Calculated properties

In experiments on AlAs (F-43m), the band gap is 2.16 eV. Calculations on zinc-blende AlAs with DSH yield a computed band gap of 2.32 eV.

With DFT-HSE06, we obtain for HfNi2Si2 (I4/mmm) a wavenumber of the lowest-lying optical phonon at the Brillouin zone centre (negative if imaginary) of 141.6 1/cm.

Calculations on monoclinic ordered Sc0.5In0.5YN2 (C2/m) with DFT-r2SCAN (remark: without LO-TO splitting) yield a highest-frequency Γ mode without LO–TO splitting of 583 1/cm.

With DFT-r2SCAN, we obtain for monoclinic ordered In0.5Al0.5P0.375As0.625 (Cm) a mh* (harmonic average over directions) of 0.232 m_0.

With PET-OMat-S (machine-learned potential), we obtain for orthorhombic Ag2AlTi (Cmcm) a GH of 40.87 GPa, a Young's modulus E in the Hill approximation of 108.5 GPa, a highest phonon frequency at q = 0 for the cell used in the calculation of 274.4 1/cm, a Poisson's ratio νH in the Hill approximation of 0.327, a speed of sound (longitudinal, polycrystalline) of 4.721 km/s and a polycrystalline transverse sound velocity of 2.395 km/s.

With TASK, we obtain for SnSiGe2 (P-4m2) a computed direct band gap of 0.860 eV.

With WC, we obtain for tetragonal BaSr2Zn (P4mm) an electronic density of states near the Fermi level (within about 0.2 eV) of 1.058 states/eV per atom.

With PBEsol+D3(BJ), we obtain for tetragonal AlCl5Cs2 (P4/mmm) a bulk modulus of 19 GPa.

With DFT-HSE06, we obtain for Sr2MnO3 (Immm) a volume of 14.8 Å3/atom.

With PET-OMat-S+D3(BJ) (machine-learned potential), we obtain for β-GaS (P63/mmc) (under +3.38% shear between [1-100] and [11-20]) a wavenumber of the lowest-lying optical phonon at the Brillouin zone centre (negative if imaginary) of 24.26 1/cm.

Calculations on cubic CF3Hf4 (Pm-3m) with DFT-HSE06 yield an enthalpy of formation of -0.92 eV atom⁻¹.

Calculations on monoclinic BaRb2Sn2Te4 (C2/m) with DFT-HSE06 yield a crystal density of 4.761 g/cm³, a mean nearest-neighbour distance of 3.152 Å, an a-axis lattice constant of 19.40 Å, a b-axis length of 4.539 Å, a c-axis lattice parameter of 9.486 Å and a conventional unit-cell parameter β of 118.1 degrees.

With DFT-HSE06, we obtain for orthorhombic As2Ba2O7 (Imma) a computed band gap of 2.05 eV.

With PET-MAD-S 1.6 (machine-learned potential), we obtain for hexagonal AgIn2ZnZr2 (P-6m2) a volume of 20.0 Å3/atom.

Calculations on tetragonal ordered ZnSn0.5Si0.5As2 (I-42m) (under biaxial strain of +1.6% in the (001) plane) with DFT-HSE06 (remark: without LO-TO splitting) yield a highest-frequency Γ mode without LO–TO splitting of 404 1/cm.

With DFT-PBEsol, we obtain for SrScPt2Ga4 (Amm2) a Debye temperature from elastic constants of 263.6 K.

Calculations on tetragonal BaMg2Zn2 (I4/mmm) with DFT-r2SCAN yield an electronic density of states near the Fermi level (within about 0.2 eV) of 0.729 states/eV per atom, a direction-averaged Drude plasma frequency of 5.301 eV, an ab-plane unscreened plasma frequency of 5.399 eV, a bare c-axis plasma frequency ωp,c of 5.101 eV, a (ρλ)_avg over directions of 12.04 10⁻¹⁶ Ω m² and an in-plane ρλ product of 10.82 10⁻¹⁶ Ω m².

Calculations on cubic Cr2Ru (Fd-3m) with MACE-MPA-0 (machine-learned potential) yield a volume of 12.5 Å3/atom.

Calculations on cubic Fr2I6KY (Fm-3m) with DFT-PBEsol yield a volume of 49.0 Å3/atom.

Calculations on Al4AsSbBi2 (P2/m) (at 0.5 GPa) with DFT-PBEsol yield an electronic density of states near the Fermi level (within about 0.2 eV) of 0.433 states/eV per atom.

With optB88-vdW, we obtain for hexagonal AuCoTa (P63/mmc) (remark: without LO-TO splitting) a highest-frequency Γ mode without LO–TO splitting of 218 1/cm.

With DFT-PBEsol, we obtain for tetragonal Cr7Nb (I4/mmm) (remark: without LO-TO splitting) a highest-frequency Γ mode without LO–TO splitting of 331 1/cm.

With DFT-r2SCAN, we obtain for orthorhombic O6PbSnTi2 (Amm2) an a-axis lattice constant of 3.819 Å, a b-axis length of 7.607 Å, a crystal density of 6.397 g/cm³, a mean nearest-neighbour distance of 1.965 Å and an average distance from Ti to its 5 nearest neighbors of 1.932 Å.

With DFT-r2SCAN, we obtain for monoclinic Cd3LiO4Rb (Cm) a mh* (harmonic average over directions) of 0.940 m_0.

With SevenNet-0 (machine-learned potential), we obtain for tetragonal AgO4PZn (I-4) (under biaxial strain of -0.8% in the (001) plane) a total energy per atom referenced to zero strain of 0.320 meV/atom and an average of the two in-plane principal stresses (tension taken as positive) of -0.430 GPa.

Calculations on rhombohedral ordered In0.4Al0.6P0.8Sb0.2 (R3m) (under biaxial strain of +2% in the (11-20) plane) with GFN1-xTB (tight binding) yield a volume of 24.2 Å3/atom.

With DFT-HSE06, we obtain for orthorhombic ordered In0.2Al0.8P (Imm2) a computed direct band gap of 2.104 eV and a mh* (harmonic average over directions) of 0.452 m_0.

With r²SCAN+D3(BJ)-ATM, we obtain for tetragonal HfIn3MgZr (I4/mmm) a volume of 21.6 Å3/atom.

Calculations on ZrAu5P (P4/mmm) with DFT-HSE06 yield a volume of 18.7 Å3/atom.

With DFT-r2SCAN, we obtain for tetragonal ordered MgSe0.5Te0.5 (P4/mmm) a computed direct band gap of 1.545 eV.

With DFT-PBEsol, we obtain for tetragonal RhTa4Zr (P4/mmm) a volume of 17.5 Å3/atom.

Calculations on orthorhombic S2Sc2Te (Immm) with PET-OMAD-S (machine-learned potential) yield a volume of 24.1 Å3/atom.